DFT results

Crystal; Space group; System; Method; Remark; Result; lab value
orthorhombic SnCa; Cmcm; (1 0 0) facet; r2SCAN; on (100), next to Ca; "r2SCAN NH3* dissociation barrier 0.78 eV; r2SCAN transition-state energy for NH3 dissociation -0.14 eV; r²SCAN co-adsorption energy of adjacent NH3 fragments -2.64 eV"; -
orthorhombic Ti2ZrPb3O9; Pmm2; -; r2SCAN; -; magnetic moment per atom 0.00 μ_B/atom; -
monoclinic Sr2F5; C2/m; -; r2SCAN; -; calculated direct band gap 2.81 eV; -
tetragonal ordered Mg0.75Zn0.25Te; I-42m; (0 0 1) facet; r2SCAN+rVV10; -; E_surf 0.62 J m-2; -
MnFe4Ga; P3m1; -; r2SCAN; -; mean atomic volume 12.0 A^3/atom; -
Cu2InAlS4; I-4; -; HSE06; -; magnetic moment per atom 0.00 μ_B/atom; -
trigonal BiKGeTe3; P3m1; -; r2SCAN; -; "density ρ 5.77 g/cm^3; formation energy with respect to competing phases 47 meV/atom; atomization energy per atom 2.77 eV per atom"; -
Pd17Se15; Pm-3m; -; r2SCAN; -; mean atomic volume 19.1 A^3/atom; volume = 18.64 Å³/atom (diffraction)
cubic perovskite SrFeO3; Pm-3m; -; r2SCAN; -; "density ρ 5.66 g/cm^3; formation energy with respect to competing phases -16 meV/atom; atomization energy per atom 5.28 eV per atom; density of states at the Fermi energy 0.17 per eV per atom"; density = 5.488 g/cm³ (perovskite, from unit-cell volume)
cubic Re2MoTi; Fm-3m; -; r2SCAN+rVV10; -; "density ρ 14.34 g/cm^3; formation energy with respect to competing phases -30 meV/atom; atomization energy per atom 7.06 eV per atom; density of states at the Fermi energy 0.32 per eV per atom"; -
cubic Sn8Pd16Hf7Y; Fm-3m; -; r2SCAN; -; ΔE_f -0.74 eV per atom; -
Zn3Te2S; Cc; -; r2SCAN+rVV10; -; "density ρ 5.38 g/cm^3; formation energy with respect to competing phases 33 meV/atom; atomization energy per atom 2.84 eV per atom"; -
orthorhombic ZrCl4; Pca21; -; r2SCAN+rVV10; -; "density ρ 2.86 g/cm^3; formation energy with respect to competing phases -430 meV/atom; atomization energy per atom 4.38 eV per atom"; "ZrCl4 (P2/c): cohesive energy = 4.28 eV per atom (heats of formation); ZrCl4 (monoclinic, P2/c): density = 2.803 g/cm³ (288 K)"
orthorhombic Bi2Pd3As; Cmc21; (1 1 0) facet; r2SCAN; -; E_surf 0.69 J m-2; -
monoclinic IrSc3C4; C2/m; (0 1 0) facet; r2SCAN; -; E_surf 1.99 J m-2; -
cubic Al3Hf3N; Fd-3m; (1 1 1) facet; r2SCAN; -; E_surf 1.82 J m-2; -
orthorhombic Cr2SiO4; Fddd; -; r2SCANh; -; magnetic moment per atom 0.00 μ_B/atom; -
triclinic PdBi7Sb24S48; P1; -; r2SCAN+rVV10; with spin-orbit coupling; formation energy with respect to competing phases 41 meV/atom; -
orthorhombic MoTa; Cmmm; -; r2SCAN+rVV10; -; magnetic moment per atom 0.00 μ_B/atom; -
monoclinic GaSrSbO5; C2/c; -; HSE06; -; "calculated direct band gap 4.10 eV; calculated SOC-corrected band gap 4.10 eV"; -
α-Al2O3; R-3c; no spin; r2SCAN; -; "density ρ 3.99 g/cm^3; atomization energy per atom 6.45 eV per atom"; Al2O3 (hexagonal, R-3c): density = 3970 kg/m³, cohesive energy = 6.342 eV per atom (0 K)
tetragonal Nb3B2; P4/mbm; interstitial O atom (O_i); r2SCAN; -; "binding energy of a single interstitial O atom 1.38 eV; lattice volume expansion due to a single oxygen interstitial 7.5 Å3; change in total magnetization of the cell upon insertion of one O atom 0.00 μB"; -
tetragonal Zn2HgMgSe4; I-4; -; r2SCAN+rVV10; -; ΔE_f -0.82 eV per atom; -
orthorhombic W2Ti3O12; Pbcn; interstitial Cu atom (Cu_i); the study of a defect (r2SCAN, against HSE06's band edges); -; "energy of formation of the defect with the Fermi energy at the gap centre, in the growth limit that favours it -0.90 eV; formation energy of the interstitial with the Fermi level at midgap, referenced to the pure element -0.90 eV"; -